Calculated properties

SrGeN2 (No. 14), (001)-oriented surface, 5.2 Å thick film | PET-MAD-S 1.6 (machine-learned potential) | surface energy σ 1.26 J m-2
Nb3V4Sn2 (P-3m1), neutral Sn-on-Nb antisite (next to 6 Sn and 8 V), 36-atom cell | HSE06 (remark: doubtful: a missing or small moment may come from starting with too little spin, or none) | mean density of states in a window of roughly ±0.4 eV centred on E_F 0.663 states/eV per atom
CdGeO3 (No. 15) | MACE-MPA-0 (machine-learned potential) | ΔH_f -1.61 eV atom⁻¹
Rb2GeAs2 (No. 72), neutral Rb self-interstitial (Rb_{i}), 30-site supercell | HSE06 | computed largest E_g near the Fermi energy 1.388 eV | computed E_LUMO − E_HOMO 0.000 eV
Ag2GaS3 (No. 9) | r2SCAN+D4 | mean density of states in a window of roughly ±0.4 eV centred on E_F 0.506 states/eV per atom
AlB2-type CrB2 (P6/mmm) | PET-OMat-S (machine-learned potential) | volume per atom 7.6 A^3/atom [expt.: volume 7.82 Å³/atom (diffraction)]
NaHF2 (No. 58), Hg atom occupying a Na lattice site (Hg_{Na}), site fraction 1/8 | r²SCAN | substitutional energy 4.96 eV
NaGdSe2 (No. 166) | r²SCAN | maximum site-projected spin moment 7.020 μB